Simulation summary

TiCoNi2 (space group P4/mmm) / DFT (PBEsol) / C12: 178.8 GPa / C13: 162.9 GPa / C33: 324.4 GPa / C44: 149.7 GPa / maximum site-projected spin moment: 0.514 Bohr magnetons / Voigt-Reuss-Hill Poisson ratio ν_VRH: 0.278
fcc Co / DFT (PBEsol) / C12: 198.6 GPa / C44: 165.2 GPa / maximum site-projected spin moment: 1.618 Bohr magnetons / Voigt-Reuss-Hill Poisson ratio ν_VRH: 0.296 / polycrystalline P-wave velocity: 6.492 km/s / polycrystalline transverse sound velocity: 3.497 km/s [lab value: C12 = 160 GPa (298 K), C44 = 92 GPa (298 K), Poisson's ratio = 0.337 (β (fcc), 298 K); Co (cubic close-packed (fcc), nanocrystalline, Fm-3m): ordered moment = 1.8 μB (film, 21.6 nm, for Co, 300 K, SQUID magnetometry); Co (fcc + hcp): longitudinal speed of sound = 5.749 km/s (polycrystal, cast, mixed 33% fcc and 67% hcp); Co (hcp, P63/mmc): transverse speed of sound = 3037 m/s (polycrystal)]
SrCrO₂ (space group P4/mmm, no. 123), on the lattice of SrCuO2 / DFT (PBEsol) / C12: 147.2 GPa / C13: 72.29 GPa / C33: 134.9 GPa / C44: 74.48 GPa / maximum site-projected spin moment: 2.544 Bohr magnetons / Voigt-Reuss-Hill Poisson ratio ν_VRH: 0.259
TiFeRhGe (space group F4̄3m, no. 216) / r2SCAN meta-GGA / C12: 173.2 GPa / C44: 94.84 GPa / maximum site-projected spin moment: 1.442 Bohr magnetons / Voigt-Reuss-Hill Poisson ratio ν_VRH: 0.359
gamma′-Ni3Al (space group Pm-3m) / DFT (PBEsol) / C12: 168.9 GPa / C44: 143.9 GPa / maximum site-projected spin moment: 0.239 Bohr magnetons / Voigt-Reuss-Hill Poisson ratio ν_VRH: 0.299 / polycrystalline P-wave velocity: 6.500 km/s / polycrystalline transverse sound velocity: 3.482 km/s [lab value: C12 = 147.9 GPa (single crystal, 300 K), C44 = 125.1 GPa (single crystal, 300 K), ordered moment = 0.075 μB (cubic Cu3Au type (L1_2), for Ni, magnetisation), Poisson's ratio = 0.305 (polycrystal, 298 K)]
MnIn (space group P4/mmm, no. 123) / r2SCAN meta-GGA / C12: 37.81 GPa / C13: 31.03 GPa / C33: 87.09 GPa / C44: 34.09 GPa / maximum site-projected spin moment: 3.944 Bohr magnetons / Voigt-Reuss-Hill Poisson ratio ν_VRH: 0.230
Ni (space group Fm3̄m, no. 225) / r2SCAN meta-GGA / C12: 169.9 GPa / C44: 144.3 GPa / maximum site-projected spin moment: 0.753 Bohr magnetons / Voigt-Reuss-Hill Poisson ratio ν_VRH: 0.288 / polycrystalline P-wave velocity: 6.194 km/s / polycrystalline transverse sound velocity: 3.378 km/s [lab value: C12 = 154.9 GPa (fcc, 298 K), C44 = 118.5 GPa (298 K), ordered moment = 0.62 μB (for Ni, neutron scattering), Poisson's ratio = 0.312 (polycrystal, 293 K, soft), longitudinal speed of sound = 5.63 km/s (293 K, isotropic solid), transverse speed of sound = 3.15 km/s]
VPt₃ (space group Pm3̄m, no. 221) / SOGGA / C12: 223.7 GPa / C44: 165.1 GPa / maximum site-projected spin moment: 1.377 Bohr magnetons / Voigt-Reuss-Hill Poisson ratio ν_VRH: 0.301 / polycrystalline P-wave velocity: 4.991 km/s / polycrystalline transverse sound velocity: 2.662 km/s [lab value: VPt3 (phase not stated): ordered moment = 1 μB (for V, 1.7 K, atomically ordered)]
Cr2FeGa (space group F-43m) / DFT (PBEsol) (remark: doubtful) / C12: 165.9 GPa / C44: 115.9 GPa / maximum site-projected spin moment: 1.254 Bohr magnetons / Voigt-Reuss-Hill Poisson ratio ν_VRH: 0.310 / polycrystalline P-wave velocity: 6.280 km/s / polycrystalline transverse sound velocity: 3.292 km/s
Ni₂PdAl (space group P4/mmm, no. 123) / r2SCAN meta-GGA / C12: 168.4 GPa / C13: 154.8 GPa / C33: 266.0 GPa / C44: 128.0 GPa / maximum site-projected spin moment: 0.435 Bohr magnetons / Voigt-Reuss-Hill Poisson ratio ν_VRH: 0.303
Mn2SbBi (space group R-3m) / r2SCAN meta-GGA / C12: 38.78 GPa / C13: 50.27 GPa / C33: 80.38 GPa / C44: 38.27 GPa / maximum site-projected spin moment: 4.287 Bohr magnetons / Voigt-Reuss-Hill Poisson ratio ν_VRH: 0.318
MnAl₂ (space group P4/mmm, no. 123), on the lattice of MnGa2 / r2SCAN meta-GGA / C12: -18.32 GPa / C13: 27.20 GPa / C44: 66.16 GPa / maximum site-projected spin moment: 2.248 Bohr magnetons / Voigt-Reuss-Hill Poisson ratio ν_VRH: 0.184 / polycrystalline P-wave velocity: 7.051 km/s